Simulation summary

Formula, Space group, Case, Method, Remark, Result, measured
Ca4Tl4S4Br3Cl, R3m, -, r2SCAN+rVV10, -, theoretical density 4.989 g/cm^3; mean nearest-neighbour distance 2.872 Å; cell parameter a 8.187 Å; unit cell dimension c 23.76 Å; average distance d_avg from Cl to the 3 nearest atoms 2.800 Å; average distance d_avg from Br to the 3 nearest atoms 2.954 Å, -
WMoRu6, P-3m1, "(10-11) surface plane, 8.3 Å slab", DFT-HSE06, -, work function φ 4.75 eV, -
Ag3GeS4, Pmn21, "neutral germanium vacancy defect, calculated in a cell of 32 atoms", DFT-PBEsol, -, density of electronic states g(E) within roughly 0.4 eV on either side of the Fermi level 0.425 states/eV per atom, -
La6P5S, C2/m, -, optB88-vdW, -, density of electronic states g(E) within roughly 0.4 eV on either side of the Fermi level 0.216 states/eV per atom, -
Fe2GeO5, Cmcm, "(001) surface, 14.2 Å film", HSE12, doubtful: this k-mesh is coarse for a metal, E_vac − E_VBM 8.45 eV, -
Mg2Sc2Ag3, R-3m, -, rMS-RPBEl, -, calculated Eg 0.00 eV, -
indium phosphide, -, "(110) slab, ~10 Å thick, outermost P replaced by As", DFT (LDA), -, electron affinity (EA) 4.15 eV, -
Rh3NiAl6, P3m1, -, PET-OMat-S (machine-learned potential), -, bulk modulus B0 140 GPa, -
SnGe2Si4, P1, "antimony-for-germanium substitution (site 3 of 4), site fraction 1/8", DFT (LDA), -, density of electronic states g(E) within roughly 0.4 eV on either side of the Fermi level 0.190 states/eV per atom, -
Ca4Ag2Ga, R-3m, "(10-11) surface plane, 13.1 Å slab", DFT-r2SCAN, -, calculated Eg 0.00 eV, -
MnCuGa, P-6m2, -, HSEsol, -, net magnetization 1.27 μB/atom, -
Mg3Y3IrPt2, P31m, "neutral platinum vacancy defect, supercell size: 27 atoms, reference: pure elements", MACE-MPA-0 (machine-learned potential), -, defect formation enthalpy ΔHf 3.01 eV, -
CoAl2TeO8, Cmmm, "(010) surface plane, 9.5 Å slab", HSE12s, -, E_vac − E_VBM 9.03 eV, -
Ta3W2Ru, P4/mmm, "(110) surface plane, 4.5 Å slab", DFT-r2SCAN, -, mean nearest-neighbour distance 2.616 Å; film thickness (nucleus to nucleus) 2.224 Å; closest atom–atom distance 2.568 Å, -
Ba5V5O14, P-3m1, -, DFT-HSE06, doubtful, maximum atom-resolved spin moment 2.243 μ_B, -
ScInGaN3, Cm, "neutral gallium interstitial, calculated in a cell of 36 atoms", DFT-HSE06, doubtful, calculated widest gap in the density of states around EF 0.964 eV, -
Na2MgSnSe4, I-4, "(100) surface plane, 10.3 Å slab", DFT (LDA), doubtful: it includes the strain energy of another functional's geometry, surface energy 0.44 J/m^2, -
IrRh2Zn, I4/mmm, -, PET-OMAD-S (machine-learned potential), without LO-TO splitting, top zone-centre optical mode 236 cm^-1, -
YSi2, -, "(110) film, about 8 Å thick, with La for the outermost Y", HISS+SOC, -, work function φ 3.41 eV, -
Ba2SrCl6, Immm, -, r2SCAN+SOC, -, formation energy per atom -2.91 eV/atom, -
dicobalt silicide, Pnma, "tin-for-cobalt substitution (site 1 of 2), site fraction 1/16", DFT-PBEsol, -, density of electronic states g(E) within roughly 0.4 eV on either side of the Fermi level 0.865 states/eV per atom; spin polarization around the Fermi energy -5.82 %; total spin magnetic moment of the cell 2.431 μ_B; maximum atom-resolved spin moment 0.293 μ_B, -
ZrIrPdAl, F-43m, "(110) surface plane, 4.5 Å slab", PBEsol+DMFT, -, calculated Eg 0.00 eV, -
orthorhombic cobalt diselenide, -, "nickel-for-cobalt substitution, site fraction 1/8", PET-OMat-S (machine-learned potential), -, substitution energy 0.21 eV, -
brownmillerite-type dicalcium aluminate, -, "tantalum-for-aluminum substitution (4-fold site), site fraction 1/8", DFT-HSE06, doubtful: it includes the strain energy of another functional's geometry, substitution energy 3.99 eV, -
gamma-Sr2GeSe4, -, "iodine-for-selenium substitution (3-fold site), site fraction 1/16", HISS, -, calculated widest gap in the density of states around EF 1.402 eV; calculated E_gap (HOMO-LUMO) 1.159 eV; total spin magnetic moment of the cell 1 μ_B; maximum atom-resolved spin moment 0.240 μ_B, undoped Sr2GeSe4 (Ama2): band gap 2.0 eV (optical)
ZrRu3C, Pm-3m, "Na substituting for Zr, 1 in 8", DFT-r2SCAN, -, "cell parameter a 4.072 Å; ⟨dNN⟩ (dopant site, 12-fold coordination) 2.939 Å; relative change in volume per atom -0.014 %", -
Nb3Te4, P63/m, "zirconium-for-niobium substitution, site fraction 1/12", DFT-HSE06, -, substitution energy -1.04 eV, -
KNa2H3Cl6, C2/m, -, DFT-HSE06, -, average distance d_avg from K to the 6 nearest atoms 3.157 Å; average distance d_avg from Na to the 6 nearest atoms 2.869 Å, -
Pb5S4Se, I4/m, "(001) surface plane, 11.9 Å slab", SCAN+rVV10, -, electron affinity (EA) 3.13 eV, -
La3PdAl3Si2, P31m, "neutral Si-on-Al antisite, 27-atom cell, from the pure elements", OFR2, doubtful: it includes the strain energy of another functional's geometry, defect formation enthalpy ΔHf 0.19 eV, -
Mg2TeS, Cmmm, -, DFT-r2SCAN, -, V/N 28.8 Å^3/atom, -
Sr2Ir4GeSb3, P-4m2, "neutral antimony vacancy defect (4-fold site), supercell size: 30 atoms, reference: pure elements", DFT-PBEsol, -, defect formation enthalpy ΔHf 1.61 eV, -